Calculated properties

[rev-vdW-DF2] Sn₂SeS (space group Pmc2₁): volume = 26.0 Å³/atom
[Stillinger-Weber (force field)] ZnTe (space group P63mc): volume = 28.4 Å³/atom [lab value: ZnTe (F-43m): volume = 28.22 Å³/atom (diffraction)]
[DFT-r2SCAN] Sn₂Ge₃SSe₄ (space group Cm), biaxially strained by +1% in the (001) plane: volume = 25.3 Å³/atom
[SevenNet-l3i5 (machine-learned potential)] brookite TiO2 (space group Pbca), -1% uniaxial strain along [010]: volume = 11.0 Å³/atom [lab value: unstrained TiO2 (Pbca): volume = 10.72 Å³/atom (diffraction)]
[MACE-MPA-0 (machine-learned potential)] Ba₃In₂O₃Se₃ (space group Imm2): volume = 26.2 Å³/atom
[DFT-PBEsol] NbMoAs₂ (space group Pmm2): volume = 16.5 Å³/atom
[DFT-PBEsol] AlBNAs (space group R3m), biaxially strained by -1.5% in the (101̄0) plane: volume = 12.1 Å³/atom
[DFT-PBE] Rb₂Mn₅Sb₄ (space group Cmcm): volume = 26.1 Å³/atom
[DFT-PBEsol] Sn₂Pb₄Se₃Te₃ (space group Cm): volume = 30.2 Å³/atom
[PBE+U] Ag3Ni3CrO8 (space group R-3m): volume = 12.6 Å³/atom
[DFT-PBE] aluminum antimonide (AlSb): volume = 30.2 Å³/atom [lab value: volume = 28.86 Å³/atom (diffraction)]
[DFT-PBE] TaNbN₂ (space group Pmm2), biaxially strained by +2.4% in the (100) plane: volume = 11.4 Å³/atom
[DFT-PBE] strontium hexaboride (SrB₆) (space group Pm3̄m): volume = 10.6 Å³/atom
[DFT-PBE] CuPt-ordered GaAlAs₂ (space group R3m): volume = 23.6 Å³/atom
[DFT-r2SCAN] PbSnSSe (space group R3m): volume = 26.8 Å³/atom
[DFT-PBEsol] LaRhSi₃ (space group I4mm): volume = 17.6 Å³/atom
[PBE+U] LiLu4FeO8 (space group Cmmm): volume = 11.2 Å³/atom
[DFT-PBE] Cd₄Se₃S (space group Pm3̄m): volume = 22.8 Å³/atom
[DFT-PBE] Pr₆Mn₂₃Bi (space group Fm3̄m): volume = 18.4 Å³/atom
[PBE+D3(BJ)] AgInCl₄ (space group C2/m): volume = 25.1 Å³/atom
[PET-MAD-S 1.6 (machine-learned potential)] diamond cubic tin: volume = 35.6 Å³/atom [lab value: volume = 34.19 Å³/atom (diffraction)]
[DFT-PBE] β-zinc diphosphide (space group P2₁/c): volume = 20.2 Å³/atom [lab value: ZnP2 (P43212): volume = 19.82 Å³/atom (diffraction)]
[DFT-PBE] RuCo₂NiSi₈ (space group C2/m), P = 12 GPa: volume = 12.7 Å³/atom
[DFT-PBEsol] Sr₂InSbO₆ (space group P4/mmm): volume = 13.7 Å³/atom
[DFT-PBEsol] Hf₂ZrVO₈ (space group C2/m): volume = 10.2 Å³/atom
[DFT-r2SCAN] anti-Ruddlesden-Popper Sr₄Sb₂O (space group I4/mmm): volume = 30.8 Å³/atom
[PBE+D3(BJ)] Mo₄S₃Se₅ (space group P3m1): volume = 18.7 Å³/atom
[DFT-PBE] RuPdNi₂Ge₄ (space group Pm), biaxially strained by -0.75% in the (001) plane: volume = 14.9 Å³/atom
[DFT-PBE] In2PN (space group P-4m2): volume = 20.8 Å³/atom
[DFT-PBEsol] K2TaNbO6 (space group Amm2): volume = 12.7 Å³/atom
[DFT-PBEsol] SnGe₇Si₄ (space group P3m1): volume = 22.8 Å³/atom
[PET-MAD-S 1.6 (machine-learned potential)] WMo₂Si₆ (space group C222), -1% uniaxial deformation along [100]: volume = 13.2 Å³/atom